Computed values

We ran LDA on Ba2Rh [P-3m1] and found that its average volume per atom is 36.2 Å3/atom.
Experimentally, Fe2O3 (C2/c) has a volume of 10.07 Å³/atom (293 K, diffraction). When ferric oxide (Fe₂O₃) [R-3c] is calculated with SevenNet-l3i5 (machine-learned potential), the average volume per atom is 10.6 Å3/atom.
When Mo₂AsP₂ [Cm] is calculated with PBEsol, the average volume per atom is 15.6 Å3/atom.
We ran LDA on Ga₂Te₂S₃ [C2/m] and found that its average volume per atom is 23.8 Å3/atom.
We ran MACE-MPA-0 (machine-learned potential) on SrAgCuGe₂ [F222] and found that its average volume per atom is 20.8 Å3/atom.
We ran PET-MAD-S 1.6 (machine-learned potential) on Rb₂BaCd₂Se₄ [C2/m] and found that its average volume per atom is 34.0 Å3/atom.
When Au6Ag5Cu [Immm] is calculated with PET-OMAD-S (machine-learned potential), the average volume per atom is 16.3 Å3/atom.
We ran r2SCAN+D3(BJ) on NbW₂Mo₂S₁₀ [Cm] and found that its average volume per atom is 18.0 Å3/atom.
We ran HSE06 on Cs₂InCrI₆ [Fm-3m] (remark: not the ground state) and found that its average volume per atom is 44.2 Å3/atom.
We ran PBEsol on SrCaAg₂O₄ [P-1] and found that its average volume per atom is 14.1 Å3/atom.
When MgVO3 (Cmmm) is measured, the volume is 13.88 Å³/atom (diffraction). When MgVO3 [Cmcm] is calculated with r2SCAN+rVV10, the average volume per atom is 13.8 Å3/atom.
When Co₅PtNi₂ [Cm] is calculated with r²SCAN, the average volume per atom is 11.4 Å3/atom.
We ran PBEsol on In8SeS3 [Cm] and found that its average volume per atom is 24.4 Å3/atom.
When ScInO [R-3m] is calculated with PBEsol, the average volume per atom is 17.3 Å3/atom.
When MgCdS₂ [R3m] is calculated with SevenNet-0 (machine-learned potential), the average volume per atom is 24.7 Å3/atom.
When Au2Zn2In [I4/mmm] is calculated with PBEsol, the average volume per atom is 17.9 Å3/atom.
When CsTlSe₂ [I4/mcm] is calculated with r²SCAN, the average volume per atom is 34.9 Å3/atom.
We ran HSEsol on SrFeOsO₆ [P312] (remark: doubtful) and found that its average volume per atom is 12.9 Å3/atom.
When Hf₃Sc₃Ru₄Ni₂ [I4/mmm] is calculated with r²SCAN, the average volume per atom is 16.3 Å3/atom.
When LiLuTe₂ [P-3m1] is calculated with HSE06, the average volume per atom is 27.6 Å3/atom.
We ran SevenNet-l3i5 (machine-learned potential) on VW₃N₄ [Imm2] and found that its average volume per atom is 10.1 Å3/atom.
We ran MS-PBEl on CaRuC [P4/nmm] and found that its average volume per atom is 19.4 Å3/atom.
We ran PET-OMat-S (machine-learned potential) on TiNb₂Zn₆ [P6/mmm] and found that its average volume per atom is 15.6 Å3/atom.
We ran PBEsol on Ba₂SrIn₂AsP₃ [Cm] and found that its average volume per atom is 27.6 Å3/atom.
We ran PBEsol on WCo₂Pt [I-4m2] and found that its average volume per atom is 12.6 Å3/atom.
We ran r²SCAN on FePdNi₃ [P-1] and found that its average volume per atom is 11.8 Å3/atom.
When Sc₂ZrN₃ [P-3m1] is calculated with PET-OMat-S (machine-learned potential), the average volume per atom is 11.7 Å3/atom.
Measurements on VS (P63/mmc) find a volume of 14.21 Å³/atom (diffraction). We ran r²SCAN on VS [P-6m2] and found that its average volume per atom is 13.1 Å3/atom.
When In2Ga4SeS5 [Cm] is calculated with rev-vdW-DF2, the average volume per atom is 24.0 Å3/atom.
We ran r2SCAN+D3(BJ)-ATM+SOC on SrScCuSeTe2 [Cmcm] and found that its average volume per atom is 25.5 Å3/atom.
We ran SG4 on Ga₄AsP₂Bi [P-42m] and found that its average volume per atom is 23.1 Å3/atom.
We ran r²SCAN on Y₃BiC₆N₁₂ [R3] and found that its average volume per atom is 16.6 Å3/atom.